DFT results

BaEuIrZn6 [P3m1]; DFT-r2SCAN; E_f -0.23 eV per atom
LaNbB4 [P6/mmm]; DFT-r2SCAN; C33 390.5 GPa; C44 196.4 GPa; Poisson's ratio (Hill) 0.123; longitudinal acoustic velocity (polycrystalline average) 8.278 km/s; polycrystalline transverse sound velocity 5.426 km/s; Debye temperature from elastic constants 790.8 K
AuAg [I4_1/amd], I41/amd starting geometry; DFT-HSE06; atomic volume 17.6 Å³/atom
PtNi6Au [P4/mmm], (001) biaxial strain, ε = -1.5%; DFT-PBEsol; density of electronic states g(E) within roughly 0.2 eV on either side of the Fermi level 1.587 states/eV per atom; spin polarisation in the vicinity of the Fermi level -71.36 %; largest local spin magnetic moment μ_spin 0.595 μB; ΔE vs. the undeformed cell 4.896 meV per atom; mean in-plane stress σ∥ (positive = tensile) -4.270 GPa
BeHg2Se2Te [P3m1]; DFT-HSE06; calculated band-gap energy 0.60 eV
WCo3Si5 [I-4m2]; DFT-r2SCAN; C33 302.5 GPa; C44 102.1 GPa; Poisson's ratio (Hill) 0.302; longitudinal acoustic velocity (polycrystalline average) 6.877 km/s; polycrystalline transverse sound velocity 3.664 km/s; Debye temperature from elastic constants 516.5 K
Zn2InBi2 [I4/mmm], at the lattice parameters of Zn2InSb2; DFT-HSE06; calculated band-gap energy 0.00 eV
zinc blende aluminum arsenide [F-43m]; DFT-PBEsol; average high-frequency dielectric constant 9.547; long-wavelength index of refraction (isotropic average) 3.090; ne − no 0.000 [expt.: electronic permittivity = 8.16 (300 K), refractive index = 3.178 (zincblende, 300 K)]
C17H22B10 [P-1], external pressure of 0.5 GPa; r2SCAN+D3(BJ) (remark: doubtful: the cell isn't fully relaxed); atomic volume 8.7 Å³/atom [expt.: C17H22B10 (P-1) at ambient pressure: volume = 9.63 Å³/atom (293 K, diffraction)]
HfTiSSe2Te [Pm], +6.75% shear strain between [001] and [010]; rev-vdW-DF2 (remark: doubtful: the cells may differ in a second way, such as a distortion that only some of them made, so their differences needn't come from the stated change); density of electronic states g(E) within roughly 0.2 eV on either side of the Fermi level 0.181 states/eV per atom; ΔE vs. the undeformed cell 12.86 meV per atom
Ru2Ni [C2/m]; DFT-PBEsol; density of electronic states g(E) within roughly 0.2 eV on either side of the Fermi level 1.312 states/eV per atom
Ta4Al23 [P6_3/mmc]; SevenNet-0 (machine-learned potential); atomic volume 17.3 Å³/atom
CoNi4Au3 [Cmmm]; r2SCAN+rVV10; density of electronic states g(E) within roughly 0.2 eV on either side of the Fermi level 1.099 states/eV per atom; spin polarisation in the vicinity of the Fermi level -73.63 %; largest local spin magnetic moment μ_spin 2.158 μB
h-BN [P63/mmc], -2.4% uniaxial strain along [1-100]; r2SCAN+rVV10; electron effective mass 0.54 m_0
MgSc2TiO [P4/mmm], on the lattice of MgSc2ZrO; DFT (LDA); calculated band-gap energy 0.00 eV
PbZnTe2 [R3m], (0001) biaxial strain, ε = -2%; rVV10 (remark: doubtful); electron effective mass 0.33 m_0
Ag8Ge [I4/mmm], at the lattice parameters of Pd8Ge; DFT-HSE06; density of electronic states g(E) within roughly 0.2 eV on either side of the Fermi level 0.185 states/eV per atom
As2Sb2Se3Te3 [P2/m]; HLE16; electron effective mass 0.16 m_0
Fe4CoPd2Ni [I4/mmm], (001) biaxial strain, ε = +1.2%; DFT (LDA); atomic volume 11.7 Å³/atom
VFe8 [I4/mmm], (001) biaxial strain, ε = -1.5%; MACE-MPA-0 (machine-learned potential); ΔE vs. the undeformed cell 4.299 meV per atom; mean in-plane stress σ∥ (positive = tensile) -3.762 GPa
Zr2VAl3 [R-3m], nonmagnetic calculation; DFT-r2SCAN; calculated band-gap energy 0.00 eV
Nb5WC3N3 [P3m1], (10-10) biaxial strain, ε = -2.25%; BEEF-vdW; density of electronic states g(E) within roughly 0.4 eV on either side of the Fermi level 0.376 states/eV per atom
NbPt6Zn [Amm2]; DFT-PBEsol; E_f -0.57 eV per atom
1T-platinum disulfide [P-3m1], (10-10)-plane biaxial strain: +3%, cell clamped out of plane; HSE06+D3; electron effective mass 0.34 m_0